Calculated properties

Q: What does BLYP give for C15 ZrCr2 (space group Fd-3m)?
A: The polycrystalline shear modulus G is 42.5 GPa, the polycrystalline elastic modulus E is 117 GPa, the Poisson's ratio of a randomly oriented polycrystal is 0.383, the elastic constant C11 is 219 GPa, the elastic constant C12 is 142 GPa and the elastic constant C13 is 142 GPa.

Task: estimate the PBE0 result for Th3P4-type La3Se4.
Answer: total magnetic moment per atom 0.0 μ_B/atom

Task: estimate the B3LYP result for Sm2Mn3Sb4S12 (space group C2/m) (on the r2SCAN structure) (remark: 4f levels left out).
Answer: computed energy gap 2.1 eV
Experiment gives it an optical gap of 1.5 eV.

Q: What does rev-vdW-DF2 give for AlB2-type ZrB2 (space group P6/mmm)?
A: The ΔEf is -1.1 eV atom⁻¹.
Experimentally, it has a formation enthalpy of -76.7 kcal/mol, or -1.11 eV/atom (298 K).

Q: What does HSE06 with spin-orbit coupling give for B6P (space group R-3m) (on the r2SCAN structure)?
A: The computed Eg^dir is 3.48 eV.

Task: estimate the OFR2 result for L12 Cu3Au (space group Pm-3m).
Answer: polycrystalline shear modulus G 52.8 GPa, polycrystalline elastic modulus E 143 GPa, Poisson's ratio of a randomly oriented polycrystal 0.355, elastic constant C11 205 GPa, elastic constant C12 144 GPa and elastic constant C13 144 GPa
In the lab, it shows a C11 of 190.7 GPa (single crystal) and a C12 of 138.3 GPa (single crystal). In the lab, Cu3Au (fcc, Fm-3m) shows a Young's modulus of 114.74 GPa (polycrystal).

Task: estimate the LAK result for the barium bismuth iron sulfide Ba2BiFeS5 (space group Pnma).
Answer: spin magnetic moment of Fe 3.64 μB
In the lab, it shows an ordered moment of 3.78 μB (for Fe, at a low temperature, by neutron diffraction, on a powder).

Task: estimate the B3LYP result for GdAlO3 perovskite (space group Pnma) (remark: of the electrons alone, at long wavelengths).
Answer: n 1.97 and n_max − n_min 0.0258

Q: What does HSEsol give for Ag7AsS6 (space group P213)?
A: The computed Eg^dir is 1.50 eV.

Q: What does HSE06 give for alpha-K2Hg3Sn2S8?
A: The computed Eg^dir is 2.91 eV.

Task: estimate the revPBE result for rock-salt LiI.
Answer: elastic constant C33 26.4 GPa, elastic constant C44 13.2 GPa and elastic constant C66 13.2 GPa
In the lab, it shows a C44 of 13.5 GPa (300 K).

Task: estimate the RPBE result for ScCl3 (space group R-3).
Answer: length of lattice vector a 6.617 Å and unit-cell parameter c 21.768 Å
As measured, it has a = 6.384, c = 17.78 Å (BiI3 type).

Task: estimate the revPBE result for the strontium germanide SrGe2 (space group P-3m1).
Answer: length of lattice vector a 4.201 Å and unit-cell parameter c 5.244 Å
In the lab, it shows a = 4.104, c = 5.165 Å (experimental value quoted from Evers et al.).

Q: What does HSE06 give for trirutile NiTa2O6 (on the r2SCAN+U structure)?
A: The computed Eg^dir is 4.51 eV.

Q: What does PBE0 give for MgTa2O6 (space group P42/mnm)?
A: The V/N is 11 Å³ per atom.
As measured, MgTa2O6 (P42/mnm) has a volume of 11.38 Å³/atom (diffraction).

Task: estimate the r2SCANh result for TlCl (space group Pm-3m).
Answer: zone-centre transverse optical phonon frequency 45.0 1/cm
In the lab, it shows a zone-centre TO phonon of 63.7 cm⁻¹ (single crystal, 298 K).

Task: estimate the DD-RSH-CAM with spin-orbit coupling result for Li2PbGeS4 (space group I-42m) (on the r2SCAN structure).
Answer: computed Eg^dir 2.54 eV

Task: estimate the r2SCAN0 result for ferberite (FeWO4) (space group P2/c) (on the r2SCAN+U structure).
Answer: computed Eg^dir 3.21 eV

Task: estimate the revPBE result for LiCrGe2O6 pyroxene.
Answer: polycrystalline shear modulus G 54.3 GPa, polycrystalline elastic modulus E 135 GPa, Poisson's ratio of a randomly oriented polycrystal 0.247, elastic constant C11 171 GPa, elastic constant C12 69.8 GPa and elastic constant C13 53.8 GPa

Q: What does PBEsol give for tetragonal BiOI (space group P4/nmm)?
A: The highest Γ-point phonon frequency including LO-TO splitting is 480 1/cm.

Task: estimate the LAK result for B20 RuGe (space group P213).
Answer: length of lattice vector a 4.911 Å
When RuGe (P213) is measured, a = 4.846 Å (FeSi type, x-ray diffraction).

Task: estimate the HSE06 result for spinel CoCr2O4.
Answer: V/N 10 Å³ per atom
As measured, it has a volume of 10.34 Å³/atom (diffraction).

Task: estimate the r2SCAN+D3 result for the strontium hafnium oxide SrHfO3 (space group Pnma).
Answer: V/N 14 Å³ per atom

Q: What does BLYP give for NbBr5 (space group P-1) (remark: it relaxed far from the starting structure)?
A: The length of lattice vector a is 11.786 Å, the cell length b is 12.591 Å, the unit-cell parameter c is 15.083 Å, the α is 113.82 degrees, the crystallographic angle β is 88.80 degrees and the interaxial angle gamma is 116.84 degrees.

Q: What does HSE06+D3 give for iron pyrite (FeS2)?
A: The computed energy gap is 2.6 eV.

Task: estimate the revPBE+D3 result for O'3-NaNiO2 (space group C2/m).
Answer: computed Eg^dir 0.48 eV

Task: estimate the vdW-DF-cx result for the barium gallium selenide BaGa4Se7 (space group Pc).
Answer: length of lattice vector a 7.637 Å, cell length b 6.517 Å, unit-cell parameter c 14.659 Å and crystallographic angle β 121.17 degrees
In the lab, it shows a = 7.625, b = 6.511, c = 14.702 Å (X-ray diffraction, on the paper's own axes).

Q: What does r2SCAN give for transjordanite (Ni2P)?
A: The total magnetic moment per atom is 0.0 μ_B/atom.

Task: estimate the B3LYP result for rock-salt YN.
Answer: ΔEf -1.9 eV atom⁻¹
In the lab, YN (Fm-3m) shows a formation enthalpy of -71.5 kcal/mol (fcc, 298 K).

Q: What does r2SCAN's gap plus its shift to 300 K, by r2SCAN's harmonic phonons, and in part a learned potential's expansion of a structure that it relaxed and DFT didn't give for the rubidium copper zirconium sulfide RbCuZrS3 (space group Cmcm) (on the r2SCAN structure)?
A: The computed energy gap is 0.6 eV.
Measurements on RbCuZrS3 (Cmcm) find a band gap of 1.44 eV (diffuse reflectance).

Q: What does revPBE give for CaF2 (space group Fm-3m)?
A: The longitudinal wave velocity vl is 6.18 km/s, the shear wave velocity is 3.37 km/s and the Debye temperature (ΘD) is 451 K.
Experimentally, it has a longitudinal speed of sound of 6.679 km/s (295.5 K, Hill average of single-crystal constants), a transverse speed of sound of 3.68 km/s (273.1 K, Hill average of single-crystal constants) and a Debye temperature of 508 K (calorimetric, low-temperature heat capacity).

Task: estimate the r2SCAN0 result for the lanthanum rhodium oxide LaRhO3 (space group Pnma) (on the r2SCAN structure).
Answer: computed Eg^dir 3.20 eV
As measured, it has a band gap of 1.35 eV.